First-principles data

silica (SiO2) in P6422 by r²SCAN+D3(BJ) => calculated Eg^dir 6.305 eV [expt.: SiO2 (P42/mnm): optical gap 8.75 eV (single crystal, 290 K, optical absorption threshold)]
hexagonal diamond silicon, -1% uniaxial strain along [1-100] by DFT (PBEsol) (remark: without LO-TO splitting) => maximum zone-center phonon frequency (no LO-TO splitting) 508 cm-1 [expt.: unstrained Si (4-layer polytype, P63/mmc): highest zone-centre phonon 516 cm⁻¹ (powder, Raman at room temperature)]
Mo3ReS6Se2 in P3m1 by PBE+D3(BJ) => a-axis length 3.162 Å, unit-cell parameter c 24.50 Å, ρ 6.453 g/cm³, mean NN distance 2.419 Å
KLaHf2O6 in Amm2 by DFT (PBEsol) => a-axis length 8.221 Å, lattice parameter b 5.746 Å, unit-cell parameter c 5.772 Å, ρ 7.686 g/cm³, mean NN distance 2.177 Å, shortest O nearest-neighbour distance 2.032 Å
ordered Ca0.5Sr0.5TiO3 in P4mm, -1.5% biaxial strain in the (001) plane by DFT (PBE) => calculated bandgap 1.8 eV
hexagonal BaVSe3 in P63/mmc, +3% biaxial strain in the (0001) plane by DFT (PBE) => a-axis length 7.226 Å, unit-cell parameter c 5.913 Å, ρ 5.281 g/cm³, mean NN distance 2.745 Å, shortest Ba nearest-neighbour distance 3.613 Å, maximum first-shell Ba–neighbour separation r_max 3.639 Å [expt.: unstrained BaVSe3 (P63/mmc): a = 6.999, c = 5.862 Å (diffraction)]
Li3La in Pm-3m by PET-OMat-S (machine-learned potential) => energy difference ΔE with respect to the Fm-3m phase 76.97 meV per atom
CaFeOS in Cmc21, -0.5% biaxial strain in the (001) plane by DFT (PBE) => a-axis length 3.727 Å, lattice parameter b 6.483 Å, unit-cell parameter c 11.15 Å, ρ 3.550 g/cm³, mean NN distance 2.078 Å, shortest O nearest-neighbour distance 1.881 Å
ordered Sn0.4Ge0.6Te in C2/m by DFT (r2SCAN) (remark: doubtful: it includes the strain energy of another functional's geometry) => E_form -0.1 eV per atom
PbGe11 in P3m1 by GFN1-xTB (tight binding) => wavenumber of the lowest-lying optical phonon at the Brillouin zone centre (negative if imaginary) 23.95 cm-1
Na3V6N11 in P4bm, -2% uniaxial strain along [100] by DFT (r2SCAN) => effective mass of electrons 1.73 m₀
InGaAlP3 in Pmm2 by SCAN => effective mass of electrons 0.28 m₀
HfSi3O8 in P2, -0.75% biaxial strain in the (001) plane by DFT (PBE) => effective mass of electrons 0.90 m₀
ordered Zr0.5Ti0.5SnS4 in P2/m, on the lattice of ZrTiSn2Se8 by vdW-DF-cx => density of states N(E) averaged over approximately EF ± 0.4 eV 0.237 states/eV per atom
vacancy-ordered double perovskite cesium hafnium iodide by DFT (r2SCAN) => V/N 46 A^3/atom [expt.: volume 43.46 Å³/atom (diffraction)]
VC in P-6m2, -1% biaxial strain in the (0001) plane by DFT (PBE) => net magnetization 0.3 μ_B/atom
ω-titanium by GFN1-xTB (tight binding) => wavenumber of the lowest-lying optical phonon at the Brillouin zone centre (negative if imaginary) -35.09 cm-1
ordered Sn0.5Si0.5O2 in P21 by DFT (r2SCAN) => effective mass of electrons 0.58 m₀
cubic perovskite barium stannate, -1% uniaxial strain along [001] by PET-OMat-S (machine-learned potential) => strain energy Es 1.004 meV per atom, axial stress under uniaxial loading (tensile positive) -2.211 GPa
Ga3AgSn in R3m by PET-OMat-S (machine-learned potential) (remark: doubtful: it relaxed to a cell whose proportions differ from the given one's by over 8%) => V/N 21 A^3/atom
In5GaN6 in Pm by DFT (PBE) => avg. NN distance at the N site (4 neighbors) 2.149 Å
HfNbCN in R3m by PET-MAD-S 1.6 (machine-learned potential) => V/N 12 A^3/atom
CdZn2S3 in P3m1 by HSE06@PBE => calculated Eg^dir 2.449 eV
tetragonal lead titanate, -0.75% uniaxial strain along [001] by PBE0 => calculated Eg^dir 4.627 eV